Q: What does DFT (LDA) give for rock-salt HfN (Fm-3m)?
A: The volume is 11.1 Å³/atom.
Experimentally, it has a volume of 11.53 Å³/atom (diffraction).